* Hf₂Ge (space group I4/mcm, tetragonal): DFT (r2SCAN) density 12.39 g/cc, decomposition energy (negative if stable) -55 meV/atom, cohesive energy per atom 6.25 eV atom⁻¹, electronic density of states at the Fermi level N(EF) 0.37 per eV per atom
* HfTi5N5 (space group C2/m): DFT (r2SCAN) calculated bandgap energy 0.0 eV
* CaNi₂Al₅ (space group Immm, orthorhombic): DFT (r2SCAN) bulk modulus K 90 GPa
* Zn₂InSbO₆ (space group R3, rhombohedral): DFT (r2SCAN) ΔHf -1.7 eV atom⁻¹
* AgC₆O₂N₂H₅S (space group P2₁/c, monoclinic): a fit to the RPA's screening (on r²SCAN's bands) screening parameter μ 1.32 Å⁻¹
* Pd₂Sc₂O₇ (space group Fd3̄m, cubic), treated as non-magnetic: hybrid DFT (HSE06) calculated direct band gap 3.24 eV, density 5.92 g/cc
* CuMg₂InS₄ (space group I4̄2m, tetragonal): NEVPT2 Co²⁺ ⁴T_1(F) absorption band energy 0.823 eV, Co²⁺ ⁴A_2 → ⁴T_1(P) transition energy 2.35 eV
* ThRhSi₃ (space group I4mm, tetragonal): DFT (r2SCAN) net magnetic moment μ 0.0 μB/atom
* USe2Cl2 (space group C2/m), (001) surface: r²SCAN+rVV10 γ_surf 0.1 J/m2
* BiMg3Cr8F48 (space group P1): r²SCAN+U+rVV10 density 3.63 g/cc, decomposition energy (negative if stable) 25 meV/atom
* Ag2S3 (space group Fdd2): hybrid DFT (HSE06) net magnetic moment μ 0.0 μB/atom
* P (space group C2/m, monoclinic), (100)-oriented surface: r²SCAN+rVV10 ionization potential 6.3 eV
* KVO3 (space group Pbcm): DFT (r2SCAN) average volume per atom 16 A^3/atom [experiment: volume = 15.87 Å³/atom (diffraction)]
* YTc₂ (space group P6₃/mmc, hexagonal), (101̄2)-oriented surface: r²SCAN+rVV10 γ_surf 2.3 J/m2
* La5GeTe4 (space group I4/m): r²SCAN+rVV10 net magnetic moment μ 0.0 μB/atom
* Li2Cd3O4 (space group R-3m): DFT (r2SCAN) average volume per atom 11 A^3/atom